DFT results

LaScO3 (lanthanum scandate) in P63/mmc, uniaxial [0001] strain of +2% | DFT (PBEsol) | strain averaged over the two transverse directions -0.619 %
RbSrBr2I in P4/mmm | HSE06 hybrid DFT | theoretical E_g^dir 4.907 eV
Fe in Fm-3m | DFT-LDA | atomic volume 10 Å^3/atom; vs lab value: Fe (Im-3m): volume 11.64 Å³/atom (10 K, diffraction)
D0a Cu3Al, under biaxial strain of -2% in the (001) plane | DFT-LDA | N(E) within ~0.2 eV of E_F 0.293 states/eV per atom
Ba3NbTi2O9 in P4/mmm | SevenNet-0 (machine-learned potential) | atomic volume 14 Å^3/atom
CoAgAlAs in Pm, under biaxial strain of -1.5% in the (001) plane | DFT (PBE) | atomic volume 15 Å^3/atom
Pd3Ni5 in Pm, -1.2% biaxial strain in the (001) plane | DFT (PBEsol) | magnetic moment per atom 0.5 Bohr magnetons per atom
omeiite (OsAs2) in Pnnm, +1.5% biaxial strain in the (010) plane | DFT-LDA (remark: without LO-TO splitting) | highest-frequency Γ mode without LO–TO splitting 317 cm-1
Mn5Co4Ni in P4/mmm | MACE-MPA-0 (machine-learned potential) | atomic volume 12 Å^3/atom
ordered As2Se1.5S1.5, free-standing 2D crystal, uniaxial Δa/a_0 = +4% at fixed transverse dimensions, with a the shortest lattice vector | DFT (PBEsol) | reciprocal of the direction-averaged inverse hole effective mass 0.660 m₀ | strain-induced change in total energy 2.288 meV/atom | uniaxial membrane stress (negative in compression) 0.382 N/m
Si2CGe in Pm | DFT (PBEsol) | N(E) within ~0.2 eV of E_F 0.170 states/eV per atom
NbCrGe in P3m1 | DFT (PBEsol) | enthalpy of formation 0.2 eV per atom
ordered Ga0.5Al0.5P in P3m1, 1.5 GPa | PW91 | frequency of the lowest Γ-point optical mode (negative values denote imaginary frequencies) 88.58 cm-1
Ta2WMoS8 in Cm | PBE+D3(BJ) | N(E) within ~0.4 eV of E_F 0.411 states/eV per atom
SrPbTi2O6 in Fm-3m | PW91 (remark: without LO-TO splitting) | highest-frequency Γ mode without LO–TO splitting 805 cm-1
MoTe2 (molybdenum ditelluride), free-standing 2D crystal | r2SCAN meta-GGA (remark: without LO-TO splitting) | highest-frequency Γ mode without LO–TO splitting 293 cm-1
Na2SnO3 (sodium stannate) in Cmcm | DFT-LDA | m_e* 0.38 m₀
YAlO3 (yttrium orthoaluminate) in Imma | SevenNet-0 (machine-learned potential) | atomic volume 10 Å^3/atom; vs lab value: YAlO3 (P63/mmc): volume 12.34 Å³/atom (diffraction)
Mo in Fm-3m | TPSS | N(E) within ~0.2 eV of E_F 1.267 states/eV per atom | mean Fermi speed 5.435 10⁵ m/s
δ-MoN in P63mc, +1.5% biaxial strain in the (0001) plane, other dimensions held | PET-OMat-S (machine-learned potential) | strain-induced change in total energy 8.971 meV/atom | average in-plane normal stress (+ tensile, − compressive) 9.171 GPa
monoclinic InGaO3 in C2/m, under biaxial strain of -3% in the (001) plane | PET-OMat-S+D3(BJ) (machine-learned potential) | atomic volume 12 Å^3/atom; vs lab value: unstrained InGaO3 (P63/mmc): volume 11.42 Å³/atom (diffraction)
MoReS2Se2 in P3m1 | r2SCAN+rVV10 (remark: doubtful: it includes the strain energy of another functional's geometry) | enthalpy of formation -0.6 eV per atom
B2 W0.5Mo0.5 in Pm-3m | WC | N(E) within ~0.4 eV of E_F 0.547 states/eV per atom
Hg2SeTe in C2/m | DFT (PBEsol) | N(E) within ~0.2 eV of E_F 0.419 states/eV per atom
WMoSe2Te2 in P-6m2 | vdW-DF-C09 | enthalpy of formation -0.4 eV per atom
HfO2 in P42/nmc, +1% uniaxial strain along [001] | HSE06@PBE | theoretical band gap 6.4 eV; vs lab value: unstrained HfO2 (P21/c): band gap 5.9 eV
MnFe2Ni9 in P4/mmm, under biaxial strain of +0.75% in the (001) plane | MEAM (force field) | atomic volume 11 Å^3/atom
SnMoO5 in Amm2 | DFT (PBEsol) | lattice constant a 3.790 Å | b 3.783 Å | unit-cell parameter c 13.59 Å | D_calc 5.022 g/cm^3 | average nearest-neighbor distance ⟨d_NN⟩ 1.889 Å | smallest first-neighbour distance of tin 1.934 Å
ordered Sr0.5Ca0.5SnO3 in P4/mmm | DFT (PBE) | enthalpy of formation -2.1 eV per atom
ordered K0.5Na0.5Pt2Se1.5S1.5 in Cm, +1.6% equibiaxial strain in (001), other strain components zero | PET-OMAD-S+D3(BJ) (machine-learned potential) | strain-induced change in total energy 4.033 meV/atom | average in-plane normal stress (+ tensile, − compressive) 1.876 GPa
NbW2MoSi8 in P2/m | PBE+SOC | N(E) within ~0.4 eV of E_F 0.212 states/eV per atom
WS2 (tungsten disulfide), free-standing 2D crystal | PBE0@PBE | VBM depth below vacuum 6.3 eV